When Cu$_{4}$IrPd$_{3}$ (P4/mmm, No. 123) is calculated with MACE-MPA-0 (machine-learned potential) (remark: without LO-TO splitting), the highest-frequency Γ mode without LO–TO splitting is 210 1/cm.
When NbRu$_{2}$ (Fd-3m, No. 227) is calculated with SCAN, the density of electronic states g(E) within roughly 0.2 eV on either side of the Fermi level is 1.121 states/eV per atom.
When In4AlAs5 (Imm2) is calculated with r²SCAN, the crystal density is 5.248 g/cc, the average nearest-neighbor distance is 2.568 angstrom, the unit cell dimension a is 4.254 angstrom, the b-axis length is 21.29 angstrom, the lattice parameter c is 6.016 angstrom and the average nearest-neighbor distance at the 4-coordinate Al site is 2.486 angstrom.
When MgNbPt$_{2}$ (P4/mmm, No. 123) is calculated with LDA, the VRH shear modulus G is 104.2 GPa, the isotropic Young's modulus in the Voigt–Reuss–Hill (VRH) scheme is 266.2 GPa, the c$_{11}$ is 357.8 GPa, the c$_{12}$ is 90.41 GPa, the c$_{13}$ is 155.6 GPa and the c$_{33}$ is 276.3 GPa.
When Al$_{4}$BaGa$_{2}$ (Cmmm, No. 65) is calculated with LDA, the ΔE$_{f}$ is -0.2 eV atom⁻¹.
We ran PBEsol on Ti3Cu2 (I4/mmm) and found that its incompressibility is 137 GPa.
When AgCuHf (I4mm, No. 107) is calculated with PBEsol, the c$_{13}$ is 121.3 GPa, the c$_{33}$ is 202.1 GPa, the c$_{44}$ is 63.53 GPa, the directionally averaged bare plasma frequency is 3.080 eV, the Drude plasma frequency for light polarized in the basal plane is 3.381 eV and the bare c-axis plasma frequency ω$_{p}$,c is 2.368 eV.
We ran GAM on Be$_{4}$CsP$_{3}$ (P4/mmm, No. 123) (-1% strain applied along the [100] axis) and found that its lowest optical phonon frequency at Γ (imaginary shown as negative) is 90.45 1/cm.
We ran PBEsol on As$_{2}$B$_{2}$In$_{2}$PSb (Pm, No. 6) (remark: doubtful: the k-mesh, or the interpolation on it, may be too coarse) and found that its VRH shear modulus G is 12.38 GPa and its isotropic Young's modulus in the Voigt–Reuss–Hill (VRH) scheme is 35.19 GPa.
We ran PBEsol on Ta$_{2}$V$_{4}$W$_{3}$ (P-3m1, No. 164) and found that its incompressibility is 238 GPa.
We ran r²SCAN on AlKO$_{4}$Si (I-4, No. 82) ((110) in-plane biaxial strain of +2.4%) (remark: without LO-TO splitting) and found that its highest-frequency Γ mode without LO–TO splitting is 1027 1/cm.
We ran PBEsol on Au$_{4}$Eu$_{2}$GaIn$_{2}$Zn (C222, No. 21) and found that its spin polarization near the Fermi level is 63.41 % and its max. atomic spin moment m$_{s}$ is 6.766 μ_B.
We ran r²SCAN on GaSc$_{3}$Zn$_{2}$ (P-3m1, No. 164) ((0001) in-plane biaxial strain of -0.8%) and found that its mean atomic volume is 18 Å3/atom.
We ran HSE06 on AlPd$_{2}$Y (P6$_{3}$/mmc, No. 194) (remark: doubtful: it includes the strain energy of another functional's geometry) and found that its ΔE$_{f}$ is -1.1 eV atom⁻¹.
When RbAg3Se2 (P-3m1) (on the lattice of CsAg3Se2) is calculated with HSE06, the calculated min. direct gap is 2.991 eV.
When Al$_{3}$As$_{3}$S$_{2}$SeSi$_{3}$ (P31m, No. 157) is calculated with r²SCAN+D3(BJ), the hole effective mass (harmonic mean over directions) is 0.446 mₑ, the ω$_{max}$(Γ) of the simulation cell is 509.2 1/cm and the energy relative to the composition-weighted average of AlAsSiS and AlAsSiSe in their P3m1 forms is -1.757 meV atom⁻¹.
When K2AuBr3Cl (Amm2) is calculated with HISS, the calculated E$_{gap}$ is 0.0 eV.
When CHfInSc$_{2}$ (P4/mmm, No. 123) (ε = +1.5% along [110], all other strain components zero) is calculated with PBEsol, the density of electronic states g(E) within roughly 0.2 eV on either side of the Fermi level is 0.413 states/eV per atom, the strain-induced change in total energy is 2.856 meV atom⁻¹ and the uniaxial stress (tension positive) is 3.308 GPa.
When Cu2SiTe3 (Cm) is calculated with PET-OMat-S (machine-learned potential), the ω$_{max}$(Γ) of the simulation cell is 339.3 1/cm.
When NOS$_{2}$ (P-1, No. 2) is calculated with M08-SO, the calculated E$_{gap}$ is 5.6 eV.
We ran SevenNet-0 (machine-learned potential) on B$_{2}$S$_{2}$Ti$_{3}$Zr (P3m1, No. 156) and found that its incompressibility is 163 GPa.
When IrPt$_{2}$ (P-3m1, No. 164) is calculated with BEEF-vdW (remark: without LO-TO splitting), the highest-frequency Γ mode without LO–TO splitting is 161 1/cm.
In experiments on Ca3GeO (Pm-3m), the volume is 21.14 Å³/atom (diffraction). We ran HSE06 on cubic antiperovskite Ca3GeO (Pm-3m) and found that its mean atomic volume is 21 Å3/atom.
When Zr2NbCN (C2) is calculated with r²SCAN+SOC, the mean atomic volume is 14 Å3/atom.